{"formula": "rhombohedral AgBa3O6Pd", "sg": "R-3c", "xc": "DFT-HSE06", "calculated band gap [eV]": 0.7}
{"formula": "orthorhombic disilver tungstate", "sg": "Pnn2", "case": "structure from r2SCAN relaxation", "xc": "G0W0@HSE06", "calculated band gap [eV]": 3.7, "observed": "optical gap 3.22 eV (at an unstated temperature, on a commercial sample)"}
{"formula": "Sr5As3", "sg": "P63/mcm", "xc": "DFT-HSE06", "calculated band gap [eV]": 0.8}
{"formula": "orthorhombic Cu2MgS4Si", "sg": "Pmn2_1", "case": "structure from r2SCAN relaxation", "xc": "G0W0@r2SCAN", "calculated band gap [eV]": 3.2, "observed": "band gap 3.2 eV (orthorhombic)"}